First-principles data

crystal & symmetry & case & method & remark & result & lab value \\
\hline
PbPt6Ta & Amm2 & - & HSE12 & - & calculated band-gap energy 0.00 eV & - \\
Ni3Co4Ag & P3m1 & - & DFT (PBEsol) & without LO-TO splitting & highest Γ-point phonon frequency 299 1/cm & - \\
PtCo2SiGe & Amm2 & P = 6 GPa & AM05 & - & density of states within about 0.4 eV of the Fermi energy 0.832 states/eV per atom; largest local magnetic moment (spin contribution) 0.732 Bohr magnetons & - \\
titanium diselenide & R-3m & - & DFT-LDA & - & density of states within about 0.2 eV of the Fermi energy 0.314 states/eV per atom & - \\
Cu4Ti3 & I4/mmm & - & OFR2 & - & density of states within about 0.2 eV of the Fermi energy 0.426 states/eV per atom; spin polarization near the Fermi level -4.45 %; largest local magnetic moment (spin contribution) 0.358 Bohr magnetons & ordered moment = 0.17 μB (single crystal, for Ti, 5 K, single-crystal neutron diffraction) \\
CuFe6Ni7 & P4/mmm & at 1.5 GPa & r2SCAN meta-GGA & - & net magnetization 1.54 Bohr magnetons per atom & - \\
CuKH3 & I4/mmm & same cell size and shape as KAuH3 & r2SCAN meta-GGA & - & bulk modulus K 7 GPa & - \\
potassium tetratitanate & C2/m & P = 16 GPa & HSE06 hybrid DFT & - & cell volume per atom 11.4 Å^3/atom & - \\
C2H6Hg & P21/c & - & SCAN+rVV10 & doubtful & harmonic mean of the directional hole effective masses 2.112 mₑ & - \\
MgLaScO4 & Aem2 & - & HSE06 hybrid DFT & - & calculated band-gap energy 5.03 eV & - \\
NiCoTa & Cmcm & - & WC & - & calculated band-gap energy 0.00 eV & - \\
Ca2CN2H2 & P-3m1 & - & DFT (PBEsol) & - & lowest zone-center optical phonon frequency (negative if imaginary) 95.47 1/cm; mean high-frequency relative permittivity 3.703; orientationally averaged refractive index in the long-wavelength limit 1.924; Δn (n_e − n_o) 0.332 & - \\